According to r²SCAN, cubic perovskite KSnI3 (Pm-3m) (at 8 GPa) has a volume of 36.9 Å³/atom.
According to PET-OMat-S (machine-learned potential), FeCoPtNi (Pm) has a volume of 12.4 Å³/atom.
According to PET-OMat-S (machine-learned potential), hcp Re (P63/mmc) has a volume of 15.0 Å³/atom. In the lab, it shows a volume of 14.71 Å³/atom (diffraction).
At the PET-OMat-S (machine-learned potential) level, ordered Ta0.4Nb0.6N (P-6m2) (-2.25% biaxial strain in the (0001) plane) shows a volume of 10.7 Å³/atom.
At the MACE-MPA-0 (machine-learned potential) level, LaYAl2O6 (Fm-3m) shows a volume of 10.7 Å³/atom.
According to PET-OMat-S (machine-learned potential), Ti2Pd2AlP (R3m) has a volume of 17.2 Å³/atom.
At the DFT-LDA level, CaF2-type CoSi2 (-4.5% biaxial strain in the (001) plane) shows a volume of 11.9 Å³/atom. Experiment gives unstrained CoSi2 (Fm-3m) a volume of 12.87 Å³/atom (diffraction).
According to PET-OMAD-S+D3(BJ) (machine-learned potential), ordered In0.75Ga0.25Se (P3m1) (-0.5% uniaxial strain along [0001]) has a volume of 26.2 Å³/atom.
At the GGA-PBEsol level, FeRh2Ni (P-6m2) (remark: doubtful) shows a volume of 12.0 Å³/atom.
According to GGA-PBEsol, ordered Mg0.5Zn0.5O (Pmn21) (+2% biaxial strain in the (001) plane) has a volume of 12.0 Å³/atom.
According to PBE+D3(BJ), Pb2CaI6 (P3m1) (+1.5% biaxial strain in the (0001) plane) has a volume of 41.7 Å³/atom.
According to GGA-PBEsol, MnCo (P-6m2) (-3% uniaxial strain along [0001]) has a volume of 9.9 Å³/atom.
According to PET-MAD-S 1.6+D3(BJ) (machine-learned potential), NaH4N3C3O4 (P-1) (-1% uniaxial strain along [001]) has a volume of 9.5 Å³/atom. In the lab, unstrained NaH4N3C3O4 (P-1) shows a volume of 9.97 Å³/atom (296 K, diffraction).
At the DFT-LDA level, Sn2F3I (Cmcm) (+1% uniaxial strain along [100]) shows a volume of 20.9 Å³/atom. Experiment gives unstrained Sn2F3I (Cmcm) a volume of 22.97 Å³/atom (diffraction).
According to GGA-PBEsol, CoAg2Cu (Ama2) (-2% uniaxial strain along [010]) has a volume of 13.9 Å³/atom.
At the PET-OMat-S (machine-learned potential) level, CaMg2Sb2 (P-3m1) shows a volume of 28.9 Å³/atom. Measurements on CaMg2Sb2 (P-3m1) find a volume of 28.51 Å³/atom (diffraction).